Calculated properties

When tetragonal SrMg₂InGe [I4mm] (pressure: 3 GPa) is calculated with optB88-vdW, the density of states within about 0.2 eV of the Fermi energy is 0.256 states/eV per atom.
When tetragonal InMn₂Rh₃ [P4/mmm] (uniaxial strain ε = +0.8% along [001]) is calculated with LDA (VWN), the total magnetic moment per atom is 1.37 Bohr magnetons per atom.
We ran DFT-LDA on monoclinic Hg₃PI₃ [Pm] (keeping the Hg₃AsI₃ lattice) and found that its average electron effective mass is 0.07 m_0.
When tetragonal NbMo₈ [I4/mmm] ((001) biaxial strain, ε = +1%) is calculated with r²SCAN, the volume per atom is 16.1 A^3/atom.
When tetragonal Ga₂S₂Te [I4₁md] ((110) biaxial strain, ε = -1%) is calculated with r²SCAN, the average electron effective mass is 0.42 m_0.
When cubic V₇Ag [Im3̄m] is calculated with GGA-PBEsol, the density of states within about 0.2 eV of the Fermi energy is 1.230 states/eV per atom, the Hill shear modulus is 61.47 GPa, the VRH Young's modulus is 166.7 GPa, the C11 is 279.3 GPa, the C12 is 150.2 GPa and the C44 is 59.48 GPa.
When cubic BaHfPb₂O₆ [F4̄3m] is calculated with r2SCAN+rVV10 (remark: doubtful), the hole eff. mass (directional harmonic avg.) is 1.792 m_0.
We ran MACE-MPA-0 (machine-learned potential) on rhombohedral MgLu₂SiO₆ [R3̄] (remark: without LO-TO splitting) and found that its highest Γ-point phonon frequency is 690 1/cm.
When C12H4Br4O2 [P21/c] (at 2 GPa) is calculated with r2SCAN+D3(BJ), the softest optical mode frequency at q = 0 (negative if unstable) is 42.32 1/cm.
We ran HSE on trigonal Cd₇BeS₆Se₂ [P3m1] (+2% biaxial strain parallel to (112̄0), zero out-of-plane strain) and found that its mean distance to the closest neighbouring atom is 2.514 Å, its shortest Cd nearest-neighbour distance is 2.564 Å and its longest Cd–neighbour distance in the first coordination sphere is 2.694 Å.
In experiments on Cs2SnCl6 (Fm-3m), the volume is 30.97 Å³/atom (diffraction). We ran r²SCAN on Cs2SnCl6 [I4/mmm] (started as P21/c) and found that its volume per atom is 31.8 A^3/atom.
When tetragonal Cr₂Rh₃ [I4/mmm] is calculated with PET-OMat-S (machine-learned potential), the softest optical mode frequency at q = 0 (negative if unstable) is 106.2 1/cm.
We ran GGA-PBEsol on KFeO3 [Pm-3m] and found that its density of states within about 0.2 eV of the Fermi energy is 0.364 states/eV per atom, its spin polarization ratio near the Fermi energy is -43.39 %, its Hill shear modulus is 96.19 GPa, its VRH Young's modulus is 232.2 GPa, its C11 is 268.5 GPa and its C44 is 92.30 GPa.
We ran SevenNet-l3i5 (machine-learned potential) on rhombohedral HfTaCSi [R3m] (remark: without LO-TO splitting) and found that its highest Γ-point phonon frequency is 549 1/cm.
When monoclinic Si₈H₁₉AlCl₂N₂ [P2₁] is calculated with vdW-DF3-opt2, the hole eff. mass (directional harmonic avg.) is 2.596 m_0.
When tetragonal NaLaZr₂O₆ [P4/mmm] (keeping the NaLaTi₂O₆ lattice) is calculated with MS2, the computed minimum direct band gap is 3.692 eV.
When hexagonal calcium phosphide [P6₃/mmc] is calculated with DFT-LDA, the strong-absorption edge at α = 10 × 10⁴ cm⁻¹ is 2.159 eV, the 589 nm reflectivity is 31.11 %, the real refractive index (589 nm) is 3.478, the extinction coefficient at 589 nm is 0.376, the real refractive index (193 nm) is 1.164 and the extinction coefficient at 193 nm is 1.527.
We ran HSE06@PBE on orthorhombic Zn₃SSeTe [Imm2] (uniaxial strain ε = +1.5% along [010]) and found that its computed bandgap energy is 1.94 eV.
When orthorhombic ZrTi₂Pd₅ [Imm2] is calculated with GGA-PBEsol, the enthalpy of formation is -0.66 eV/atom.
We ran MACE-MPA-0 (machine-learned potential) on orthorhombic ordered Ta₀.₅Nb₀.₅Mo [Pmmm] ((010) biaxial strain, ε = -3%) (remark: without LO-TO splitting) and found that its highest Γ-point phonon frequency is 250 1/cm.
When trigonal Zr₄SnS₇Se₃ [P3m1] is calculated with r2SCAN+D3(BJ), the crystallographic density Dx is 4.426 g/cm³, the mean distance to the closest neighbouring atom is 2.591 Å, the cell length a is 3.706 Å, the unit-cell parameter c is 29.80 Å and the avg. NN distance at the Zr site (6 neighbors) is 2.596 Å.
We ran CHGNet 0.3.0 (machine-learned potential) on trigonal Fe₂Co₃ [P3m1] (uniaxial strain ε = -2% along [0001]) and found that its strain energy is 1.643 meV atom⁻¹ and its σ (uniaxial, tension positive) is -2.801 GPa.
We ran r²SCAN on tetragonal Zr₈Ru₃Pd [P4/mmm] (keeping the Ti₈Ru₃Pd lattice) and found that its computed bandgap energy is 0.00 eV.
We ran GGA-PBEsol on rhombohedral H₆VO₃F₃ [R3m] (remark: doubtful) and found that its cell length a is 7.074 Å and its unit-cell parameter c is 8.460 Å.